DFT results

Cu2CdO4 (space group P2/c) by r2SCAN+U => formation energy from the elements -0.75 eV/atom
Ba1 In1 O1 (space group P4/mmm, #123) by DFT-r2SCAN => formation energy from the elements -1.77 eV/atom
O11 Ru2 Ti3 (space group C2/c, #15) by r2SCAN, with HSE06's ε∞ => ε(0) 134.0
Cu1 Lu1 O2 (space group R-3m, #166), temperature: 300 by DFT-r2SCAN => lattice thermal conductivity along [001] at 300 K obtained by solving the BTE with r2SCAN force constants 22.73 W m-1 K-1, relative increase in r²SCAN κ_lat at T = 300 K on removing phonon-isotope scattering 1.0 %
CsReO4 (space group F-43m) by PBE0 => atomic volume 25.8 Å3/atom
ZnAlSbTe (space group Pmn21) by DFT-r2SCAN => G-modulus 28 GPa, modulus of elasticity in tension 72 GPa
Mo1 Nb2 Se6 V1 (space group P6322, #182) by DFT-r2SCAN => highest magnetic moment on any atom 2.34 μ_B, magnetic polarization J 0.17 T, E(lowest non-FM order) − E(FM) 6 meV per magnetic atom
Ag4 Zn1 (space group P213, #198) by r2SCAN, at 300 K with vibrations => mean atomic volume at T = 300 K (r²SCAN, lattice vibrations included) 17.15 Å3/atom
Ag3 Al4 Ga1 (space group R-3m, #166) by DFT-r2SCAN => spin polarization of the current (negative for minority spin) 0.00 %, ω_p,min over all directions 5.97 eV, maximum plasma frequency over all directions 7.93 eV, ρ_0λ 10.1 10⁻¹⁶ Ω m², best-axis resistivity scaling figure of merit ρ_0 × λ 8.8 10⁻¹⁶ Ω m², ρλ figure of merit along the least favorable axis 14.4 10⁻¹⁶ Ω m²
In1 P1 S3 Zn3 (space group R3m, #160) by r2SCAN+rVV10 => B_0 75 GPa
As3 Rb2 (space group Fmmm, #69) by DFT-r2SCAN => high-frequency dielectric constant ε_∞ 5.22
Fe2AlB2 MAB phase by DFT-r2SCAN => net magnetization 0.60 μ_B/atom [experiment: saturation moment per atom = 0.5 μB (orthorhombic AlFe2B2 type, powder, SQUID magnetometry)]
Ge1 Ta3 (space group Cmcm, #63), (110) facet by DFT-r2SCAN => WF 3.50 eV
N10 Sc7 Ta1 Ti2 (space group C2/m, #12) by DFT-r2SCAN => reflectance contrast between polarisations at 555 nm 8 points
B6 Nb1 V4 (space group Cmmm, #65) by DFT-r2SCAN => atomic volume 9.1 Å3/atom
Li1 Zn3 (space group R32, #155) by DFT-r2SCAN => formation energy from the elements -0.17 eV/atom